Simulation summary

Calculations on substitutional Bi on the Sn site (Bi(Sn)) in delta-AuSn (P6₃/mmc) (1 in 16) with DFT (LDA) (remark: doubtful) yield a N(E) within ~0.4 eV of EF of 0.327 states/eV per atom.
Calculations on AlB₄N₃P₂ (Cm) with optB88-vdW yield a N(E) within ~0.4 eV of EF of 0.133 states/eV per atom.
With DFT-PBE, we obtain for substitutional Hf on the Sc site (Hf(Sc)) in ScAg₂ (I4/mmm) (20% Hf) a N(E) within ~0.4 eV of EF of 0.424 states/eV per atom.
Calculations on substitutional Mn on the Li site (Mn(Li)) in LiPdAl₂ (Fm3̄m) (1 in 8) with rSCAN yield a N(E) within ~0.4 eV of EF of 0.239 states/eV per atom.
Calculations on a neutral S monovacancy (v(S)) (next to 3 V) in VNbS₄ (P6̄m2) (24-atom cell) with PBE+D3(BJ) yield a N(E) within ~0.4 eV of EF of 0.600 states/eV per atom, a total magnetic moment per cell of 0.004 μ_B and a largest on-site spin moment of 0.001 μ_B.
Calculations on TaMoC₂ (P6̄m2) with DFT (LDA) yield a N(E) within ~0.4 eV of EF of 0.500 states/eV per atom.
Calculations on substitutional Rh on the Cr site (Rh(Cr)) in Sr₂CrHfO₆ (Fm3̄m) (1 in 4) with DFT-PBEsol yield a N(E) within ~0.4 eV of EF of 0.312 states/eV per atom, a spin polarization near EF of 83.69 %, a total magnetic moment per cell of 5 μ_B and a largest on-site spin moment of 1.757 μ_B.
In the lab, MnHg (Pm-3m) shows an ordered moment of 3.7 μB (powder, for Mn, neutron diffraction). With DFT-PBE, we obtain for CsCl-type MnHg (Pm3̄m) a N(E) within ~0.4 eV of EF of 0.607 states/eV per atom and a largest on-site spin moment of 3.871 μ_B.
Calculations on substitutional As on the Si site (As(Si)) (next to 1 Co, 3 Si and 3 V) in VCo₂Si₆ (P3̄m1) (1 in 24) with DFT-PBE yield a N(E) within ~0.4 eV of EF of 0.446 states/eV per atom.
Experimentally, Al (Fm-3m) has a plasma energy of 12.3 eV (Drude fit to optical data) and a product of resistivity and mean free path of 7.6 10⁻¹⁶ Ω m² (single crystal, by Fuchs' model, residual resistivity against thickness). With revPBE, we obtain for Al (Fm-3m) a N(E) within ~0.4 eV of EF of 0.406 states/eV per atom, a polarization-averaged intraband plasma energy of 12.37 eV and a direction-averaged ρλ of 5.053 10⁻¹⁶ Ω m².
With DFT-PBEsol, we obtain for HfWC (P3m1) a N(E) within ~0.4 eV of EF of 0.451 states/eV per atom.
Calculations on YSc₃B₈ (P6/mmm) with DFT-r2SCAN yield a N(E) within ~0.4 eV of EF of 0.282 states/eV per atom and a mixing energy relative to ScB₂ and YB₂ in the P6/mmm structure of 23.69 meV/atom.
With DFT (LDA), we obtain for Hf₂SSe₂Te (P3m1) (remark: doubtful) a N(E) within ~0.4 eV of EF of 0.164 states/eV per atom.
Calculations on HfZr₂N₃ (Immm) with TPSS yield a N(E) within ~0.4 eV of EF of 0.316 states/eV per atom.
With DFT-PBEsol, we obtain for Al₄HfZrC₅ (R3m) a N(E) within ~0.4 eV of EF of 0.158 states/eV per atom.
With LAK, we obtain for W substituting for Mo in Mo (Im-3m) (1 in 32) a N(E) within ~0.4 eV of EF of 0.564 states/eV per atom.